Calculated properties

We ran optB88-vdW on NbIrSi (space group Pnma, No. 62) and found that its average volume per atom is 15.2 Å³ per atom. When it is measured, the volume is 14.76 Å³/atom (diffraction). We ran MACE-MPA-0 (machine-learned potential) on ordered Sn₀.₅Ge₀.₂₅Si₀.₂₅ (space group P-4m2, No. 115) (+0.5% biaxial strain in the (001) plane) and found that its average volume per atom is 27.9 Å³ per atom. When WPO₅ (space group Pnma, No. 62) (+1% uniaxial strain along [010]) is calculated with DFT (PBEsol), the average volume per atom is 14.2 Å³ per atom. When unstrained WPO5 (Pna21) is measured, the volume is 13.67 Å³/atom (diffraction). When AlP₃N₄ (space group Imm2, No. 44) is calculated with PBE+D3(BJ), the average volume per atom is 12.5 Å³ per atom.